Computed values

When rhombohedral Cs2SnHgBr6 (cesium tin mercury bromide) in R-3 (+3.6% (0001) biaxial strain) is calculated with r2SCAN, the cell volume per atom is 38 Å3/atom.
When monoclinic Mg2ZnCd3Se3Te3 in Cm is calculated with LDA (remark: doubtful: it includes the strain energy of another functional's geometry), the E_form is -0.6 eV per atom.
When rhombohedral ordered GaSe0.5S0.5 in R3m (+0.5% uniaxial deformation along [1-100]) is calculated with rev-vdW-DF2, the calculated E_g (direct) is 1.028 eV.
We ran r2SCAN on cubic V-Ir compound VIr3 in Pm-3m and found that its cell volume per atom is 14 Å3/atom. In experiments on it, the volume is 13.85 Å³/atom (diffraction).
We ran WC on tetragonal Sr-Ag-Sn compound SrAgSn3 in I4mm and found that its density of electronic states g(E) within roughly 0.2 eV on either side of the Fermi level is 0.309 states/eV per atom.
We ran r2SCAN on orthorhombic ordered MoSb0.5P0.5 in Pmn21 and found that its density is 8.402 g cm⁻³, its mean nearest-neighbor separation is 2.526 angstrom, its a-axis lattice constant is 3.376 angstrom, its unit-cell edge length b is 6.211 angstrom, its lattice parameter c is 6.497 angstrom and its Sb-site bond length averaged over the 8 nearest neighbours is 2.837 angstrom.
When rhombohedral CdB2SiO6 in R-3 is calculated with revPBE0, the bulk modulus is 165 GPa.
We ran PBEsol on Cs2ThAu2Se4 in C2/m and found that its m_e* is 0.33 mₑ.